According to r2SCAN, tetragonal Sc$_4$RuPd$_3$ (P4/mmm, tetragonal) has an elastic shear modulus of 49 GPa and an elastic modulus (E) of 130 GPa.
According to r²SCAN+rVV10, orthorhombic SnTe (stannous telluride) (Ama2, orthorhombic) has an elastic shear modulus of 15 GPa and an elastic modulus (E) of 37 GPa. Experiment gives SnTe (Fm-3m) a shear modulus of 20.8 GPa (isotropic average of measured elastic constants) and a Young's modulus of 51.2 GPa (ultrasonic pulse echo).
At the r²SCAN+rVV10 level, triclinic Sr$_8$Bi$_3$SbTe$_2$ (P1, triclinic) shows an elastic shear modulus of 22 GPa and an elastic modulus (E) of 54 GPa.
According to r2SCAN, Al2O3 (P21/c) has an elastic shear modulus of 120 GPa and an elastic modulus (E) of 301 GPa. Experiment gives Al2O3 (phase not stated) a Young's modulus of 400 GPa (platelets). Experiment gives Al2O3 (trigonal, R-3c) a shear modulus of 163 GPa (polycrystal, 293 K).